LaOBiSe2 (P4/nmm): calculated and measured properties

### Lattice constant c
| source | value | notes |
|---|---|---|
| DFT-PBEsol | 14.6 Å | calculated |
| PBE+D3(BJ) | 14.6 Å | calculated |
| experiment | 14.107 Å | powder |

### Lattice constant a
| source | value | notes |
|---|---|---|
| DFT-PBEsol | 4.093 Å | calculated |
| PBE+D3(BJ) | 4.111 Å | calculated |
| experiment | 4.157 Å | powder |